We ran DFT-PBE on InGa2BP4 (space group P3m1) and found that its volume per atom is 19.8 A^3/atom.
When SnSiO4 (space group Cmmm) is calculated with rVV10, the volume per atom is 10.3 A^3/atom.
When HfZrWC (space group P$\bar{6}$m2, #187) (ε_[0001] = -2%, uniaxial) is calculated with DFT-PBEsol, the volume per atom is 15.9 A^3/atom.
We ran vdW-DF-C09 on MgZn2O3 (space group I-4m2) (-1.2% biaxial strain in the (001) plane) and found that its volume per atom is 11.9 A^3/atom.
We ran PBE+D3(BJ) on WMoSe4 (space group P-3m1) and found that its volume per atom is 19.7 A^3/atom.
When La$_{5}$YO$_{9}$ (space group P3m1, #156) is calculated with DFT-PBEsol, the volume per atom is 15.5 A^3/atom.
When TaMoC$_{2}$ (space group P$\bar{3}$m1, #164) is calculated with DFT-PBE, the volume per atom is 11.1 A^3/atom.
We ran DFT-PBE on AgNiAsCl (space group R3m, #160) and found that its volume per atom is 18.8 A^3/atom.
When ZrSiGeO6 (space group P2) is calculated with rigid-ion Morse (force field), the volume per atom is 19.0 A^3/atom.
We ran SevenNet-0 (machine-learned potential) on TiWC (space group P3m1, #156) (+2% isotropic strain within the (10$\bar{1}$0) plane) and found that its volume per atom is 13.3 A^3/atom.
We ran DFT-PBEsol on MnFe$_{2}$Pd$_{3}$Ni$_{6}$ (space group Pmm2, #25) (+1.6% isotropic strain within the (001) plane) and found that its volume per atom is 12.1 A^3/atom.
In the lab, unstrained LiGaO2 (Pna21) shows a volume of 10.75 Å³/atom (diffraction). When α-LiGaO2 (space group R-3m) (+1.2% uniaxial strain along [11-20]) is calculated with DFT-PBEsol, the volume per atom is 8.9 A^3/atom.
When MgZn3O4 (space group Pmm2) (-0.8% uniaxial strain along [100]) is calculated with PBE+U, the volume per atom is 11.4 A^3/atom.
In the lab, Co3O4 (Fd-3m) shows a volume of 9.43 Å³/atom (301 K, diffraction). We ran PET-OMat-S (machine-learned potential) on Co3O4 (space group Fd-3m) and found that its volume per atom is 9.6 A^3/atom.
We ran rev-vdW-DF2 on CdIn (space group R$\bar{3}$m, #166) and found that its volume per atom is 24.5 A^3/atom.
When ZrTiN$_{2}$ (space group P2/m, #10) (ε_[001] = +1.2%, uniaxial) is calculated with DFT-PBEsol, the volume per atom is 10.6 A^3/atom.
We ran PET-OMat-S (machine-learned potential) on CoNiSi$_{4}$ (space group R$\bar{3}$m, #166) (+1% isotropic strain within the (0001) plane) and found that its volume per atom is 13.1 A^3/atom.
When AlB5N6 (space group P-6m2) is calculated with PBE+D3(BJ), the volume per atom is 10.2 A^3/atom.
We ran PET-OMat-S (machine-learned potential) on SrCaH$_{4}$ (space group Pmn2$_{1}$, #31) and found that its volume per atom is 13.4 A^3/atom.
When Ga$_{3}$Al$_{2}$Sb$_{5}$ (space group R3m, #160) (+3% isotropic strain within the (0001) plane) is calculated with PET-MAD-S 1.6 (machine-learned potential), the volume per atom is 30.5 A^3/atom.
When Pb$_{4}$SnSe$_{4}$Te (space group R3m, #160) is calculated with rev-vdW-DF2, the volume per atom is 29.9 A^3/atom.
As measured, LaAlO3 (Pm-3m) has a volume of 11.08 Å³/atom (diffraction). When lanthanum aluminate (LaAlO$_{3}$) (space group C2/m, #12) is calculated with MACE-MPA-0 (machine-learned potential), the volume per atom is 13.7 A^3/atom.
We ran MACE-MPA-0 (machine-learned potential) on Co2PtNi (space group R3m) and found that its volume per atom is 12.5 A^3/atom.
When MgGeO$_{2}$ (space group C2/m, #12) (under 10 GPa) is calculated with rev-vdW-DF2, the volume per atom is 10.9 A^3/atom.